Simulation summary

## calcium vanadium oxide (Ca3VO4) (space group Cmmm, orthorhombic)
r2SCAN+U results
volume: 12.7 Å³/atom

## platinum diphosphide (space group Pnnm, orthorhombic)
DFT-r2SCAN results
volume: 16.1 Å³/atom
experiment: PtP2 (Pa-3): volume = 15.40 Å³/atom (diffraction)

## V3Fe (space group Fm-3m)
DFT-r2SCAN results
volume: 12.6 Å³/atom

## BaTbCuSeS2 (space group Cmcm)
DFT-r2SCAN results
volume: 24.6 Å³/atom

## nickel gold oxide (Ni9Au2O13) (space group P2/m, monoclinic)
DFT-r2SCAN results
volume: 11.0 Å³/atom

## intermetallic Ba2La2Cu13 (space group R-3m, rhombohedral)
DFT-r2SCAN results
volume: 21.9 Å³/atom

## zirconium manganese silicide (ZrMnSi) (space group P4/nmm, tetragonal)
DFT-r2SCAN results
volume: 16.2 Å³/atom

## HgInAsSe (space group R3m, rhombohedral)
r2SCAN+rVV10 results
volume: 28.6 Å³/atom

## silver gold indium oxide (AgAu2In3O6) (space group C2/m, monoclinic)
r2SCAN+rVV10 results
volume: 14.6 Å³/atom

## Ba3AgSbO6 (space group R-3c, rhombohedral)
DFT-r2SCAN results
volume: 16.9 Å³/atom

## BeTe (space group Pnnm)
r2SCAN+rVV10 results
volume: 23.4 Å³/atom

## half-Heusler VCoSb
DFT-r2SCAN results
volume: 16.4 Å³/atom